r2SCAN meta-GGA gives YRhIn intermetallic [Pnma, No. 62] a magnetic moment per atom of 0.0 μ_B/atom.
r2SCAN meta-GGA gives Ta2B [I4/mcm] a bulk modulus B$_{0}$ of 261 GPa.
HSE06 hybrid DFT gives Rb$_{5}$AuSn$_{4}$ intermetallic [Cc, No. 9] a theoretical smallest valence-to-conduction band separation at the same k-point of 1.36 eV.
r2SCAN+rVV10 predicts that the nickel tantalum telluride NiTaTe$_{2}$ [Pmna, No. 53] has a cell volume per atom of 23 A^3/atom.
r2SCAN meta-GGA predicts that Ba2Rh3In [R-3m] has a cell volume per atom of 22 A^3/atom.
r2SCAN+rVV10 gives the lead yttrium chloride PbYCl$_{5}$ [P2$_{1}$/c, No. 14] a heat of formation of -2.2 eV per atom.
GGA-PBE gives the potassium osmium oxide KOs$_{2}$O$_{6}$ [Amm2, No. 38] a heat of formation of -1.2 eV per atom.
r2SCAN+D4 predicts that (C$_{2}$H$_{4}$O)$_{2}$(Cl$_{2}$) [P$\bar{1}$, No. 2] has a cell volume per atom of 12 A^3/atom.
RPBE gives the iron titanium silicide Fe$_{2}$TiSi [Fm$\bar{3}$m, No. 225] (compare: mixture) a volume V from the Hammer–Hansen–Nørskov functional (RPBE) of 11.74 A^3/atom and a ΔE$_{f}$ (RPBE) of -0.629 eV per atom.
GGA-PBE gives V$_{2}$BO$_{4}$ [Fd$\bar{3}$m, No. 227] a magnetic moment per atom of 0.0 μ_B/atom.
GGA-PBE predicts that LaEuCoAl6 [F-43m] has a magnetic moment per atom of 0.0 μ_B/atom.
HSE06 hybrid DFT predicts that the sodium strontium tungsten oxide Na$_{2}$Sr$_{2}$W$_{3}$O$_{12}$ [P1, No. 1] has a heat of formation of -2.4 eV per atom.
HSE06 hybrid DFT gives the rubidium nickel phosphide Rb$_{2}$NiP$_{2}$ [Pnma, No. 62] a theoretical E$_{gap}$ of 2.0 eV.
HSE06 hybrid DFT gives FeSbO$_{4}$ (iron antimonate) [Cmmm, No. 65] a HSE06 band gap reduction on ferromagnetic spin alignment of 0.86 eV and a HSE06 electronic gap with all magnetic moments aligned parallel of 2.37 eV.
HSE06 hybrid DFT gives SbAsTe$_{2}$Se [R3m, No. 160] a theoretical smallest valence-to-conduction band separation at the same k-point of 0.74 eV.
Measurements on Sb2OS2 (P-1) find a volume of 21.36 Å³/atom (diffraction). r2SCAN+rVV10 gives Sb$_{2}$OS$_{2}$ (antimony oxysulfide) [C2, No. 5] a cell volume per atom of 22 A^3/atom.